Ag₂ClBr in Imma, orthorhombic, under biaxial strain of +2.4% in the (001) plane / GGA-PBE / atomic volume 24 A^3/atom
SiO₂ in C2/c, monoclinic / GGA-PBE / atomic volume 16 A^3/atom [measured: volume 17.22 Å³/atom (diffraction)]
Sr₂HfTiO₆ in I4/m, tetragonal / MACE-MPA-0 (machine-learned potential) / atomic volume 13 A^3/atom
EuSrO₂ in P2/m, monoclinic, [001] axis strained uniaxially by +2.4% / GGA-PBE / atomic volume 17 A^3/atom
InGa₂AlO₆ in R3, rhombohedral, [11̄00] axis strained uniaxially by -0.5% / r²SCAN / atomic volume 10 A^3/atom
LaNdO3 in P3m1 / MACE-MPA-0 (machine-learned potential) / atomic volume 16 A^3/atom
GeSi₄C₅ in I4̄m2, tetragonal, under biaxial strain of +2.4% in the (001) plane / PET-OMat-S (machine-learned potential) / atomic volume 11 A^3/atom
Ge₃Si₃N₈ in C2, monoclinic / PET-OMAD-S (machine-learned potential) / atomic volume 10 A^3/atom